DFT results

PET-OMAD-S+D3(BJ) (machine-learned potential) gives TlGaSSe (space group P$\bar{6}$m2) (-1% uniaxial deformation along [1$\bar{1}$00]) a volume of 24.0 Å³/atom.
r²SCAN gives NaBiZr$_{2}$O$_{6}$ (space group P4mm) a volume of 14.4 Å³/atom.
PBE gives chalcopyrite copper indium sulfide a volume of 21.9 Å³/atom. As measured, it has a volume of 21.20 Å³/atom (diffraction).
PBE gives TiMo$_{2}$ (space group Fmmm) (biaxial ε$_{∥}$ = +1%, (010) plane) a volume of 16.2 Å³/atom.
PBEsol predicts that Os4GeSi3 (space group R3) (-3% biaxial strain in the (11-20) plane) has a volume of 13.2 Å³/atom.
PBEsol predicts that In2GaAl3N6 (space group Cm) (+0.8% uniaxial strain along [010]) has a volume of 12.2 Å³/atom.
PBE gives Ti$_{2}$IrPdSi$_{4}$ (space group Pm) (biaxial ε$_{∥}$ = +3%, (001) plane) a volume of 15.0 Å³/atom.
PET-OMat-S (machine-learned potential) predicts that FePt$_{3}$Ni$_{2}$ (space group Pmmm) (biaxial ε$_{∥}$ = +1%, (001) plane) has a volume of 13.7 Å³/atom.
PBEsol predicts that TiHfCO (space group R3m) has a volume of 10.9 Å³/atom.
PET-OMAD-S (machine-learned potential) gives lithium iodide (space group P6$_{3}$/mmc) a volume of 25.5 Å³/atom. Measurements on LiI (Fm-3m) find a volume of 27.00 Å³/atom (diffraction).
GFN1-xTB (tight binding) gives MgTi$_{2}$O$_{4}$ (space group Fd$\bar{3}$m) (P = 10 GPa) a volume of 8.6 Å³/atom.
r²SCAN gives MoP (space group P-6m2) a volume of 14.5 Å³/atom. Experimentally, it has a volume of 14.35 Å³/atom (diffraction).
PBE+D2 predicts that selenium (space group Pm$\bar{3}$m) has a volume of 21.9 Å³/atom. As measured, Se (P21/c) has a volume of 30.28 Å³/atom (diffraction).
PBE gives Hf$_{2}$VMoSi$_{4}$ (space group Pmmm) a volume of 15.6 Å³/atom.
PET-OMat-S (machine-learned potential) gives Hf2WPtSi4 (space group Pm) a volume of 16.3 Å³/atom.
optB88-vdW predicts that Pt2SSe3 (space group Pm) (remark: doubtful: it relaxed to a cell whose proportions differ from the given one's by over 8%) has a volume of 21.5 Å³/atom.
r²SCAN predicts that MoV$_{3}$O$_{8}$ (space group C2/m) has a volume of 10.2 Å³/atom.
PBEsol gives ordered Si$_{1.5}$Ge$_{1.5}$N$_{4}$ (space group Pm) a volume of 11.5 Å³/atom.
r²SCAN predicts that ordered Si$_{0.5}$Ge$_{0.5}$ (space group Cm) has a volume of 21.3 Å³/atom.
PBE gives Dy$_{3}$Co$_{6}$Si$_{2}$ (space group Im$\bar{3}$m) a volume of 15.0 Å³/atom.
LDA gives ordered Si$_{0.5}$Sn$_{0.5}$ (space group Pm$\bar{3}$m) a volume of 20.3 Å³/atom.
PBE+D3(BJ) gives BiSb3Se4Te2 (space group R3m) a volume of 28.4 Å³/atom.
r²SCAN gives lithium hexafluorostannate (space group P$\bar{3}$1m) (+1% uniaxial deformation along [11$\bar{2}$0]) a volume of 10.7 Å³/atom.
MACE-MPA-0 (machine-learned potential) predicts that MnFeCo$_{6}$ (space group P4/mmm) (P = 3 GPa) has a volume of 11.0 Å³/atom.